First-principles data

Ba2Pt3AuZn4 (P-4m2) by r2SCAN meta-GGA → energy of formation -0.66 eV/atom
Ac2B4O9 (P-1) by r2SCAN meta-GGA → energy of formation -3.10 eV/atom
Al6Co (Cmcm) by r2SCAN meta-GGA → energy of formation -0.16 eV/atom
Ir2RhMn (I-4m2) by r2SCAN meta-GGA → energy of formation -0.24 eV/atom
lutetium(III) telluride (Lu2Te3) (Fddd) by r2SCAN+rVV10 → energy of formation -1.55 eV/atom
V2O3 (Pbca) by r2SCAN+U → energy of formation -2.49 eV/atom; vs measured: V2O3 (R-3c): formation enthalpy = -1239 kJ/mol (298 K)
robinsonite (Pb4Sb6S13) by r2SCAN+rVV10 → energy of formation -0.45 eV/atom
RuLa8Ge2 (C2/m) by r2SCAN meta-GGA → energy of formation -0.44 eV/atom
CuCaGe (P63/mmc) by r2SCAN meta-GGA → energy of formation -0.49 eV/atom
layered lithium iron(III) oxide (R-3m) by r2SCAN+U → energy of formation -1.92 eV/atom; vs measured: LiFeO2 (alloy, Fm-3m): formation enthalpy = -750.7 kJ/mol (solution calorimetry)
ULaK2S4 (P2/m) by r2SCAN+rVV10 → energy of formation -1.99 eV/atom
C12H13ClN2O (Pmn21) by r2SCAN+rVV10 → energy of formation -0.18 eV/atom
ZrGdBa2O6 (C2/m) by r2SCAN meta-GGA → energy of formation -3.25 eV/atom
Ir2TiHfLi2Ge2 (P-4m2) by r2SCAN meta-GGA → energy of formation -0.80 eV/atom
Al3V12C8 (P63/mcm) by r2SCAN meta-GGA → energy of formation -0.64 eV/atom
YAg2Sn2 (P4/nmm) by r2SCAN meta-GGA → energy of formation -0.29 eV/atom